Simulation summary

- V5AlC2 [Immm], (103) surface: r²SCAN vacuum work function 4.93 eV
- HfZr4O [C2/c], (10-1) surface: r2SCAN+rVV10 surface formation energy 2.31 J/m2
- SmScO3 [Pnma]: r2SCAN+rVV10 calculated density 6.42 g/cm3, formation energy ΔE_cp relative to the most competing phases -40 meV atom⁻¹
- molybdenum digermanide [P6_222, no. 180]: GGA-PBEsol V/N 14.8 A^3/atom; vs measured: MoGe2 (Pnma): volume = 15.65 Å³/atom (diffraction)
- Ca4As2S [I-42d, no. 122]: HSE calculated band gap 2.39 eV
- GaAuZn2O4 [I-42m, no. 121]: r²SCAN calculated band gap 0.00 eV
- Rh2Ca2As [Fdd2, no. 43]: r²SCAN bulk modulus B 77 GPa
- MgCu2SiSeS3 (010) surface [Pmn2_1, no. 31]: r²SCAN (remark: on (010), next to Cu) activation barrier E_a for dissociative adsorption of CH4(g) calculated with the r2SCAN functional 2.15 eV, kinetic barrier to dissociation of surface-bound CH4 with the r2SCAN meta-GGA 2.25 eV, DFT-r2SCAN transition-state energy for bond cleavage in CH4 2.15 eV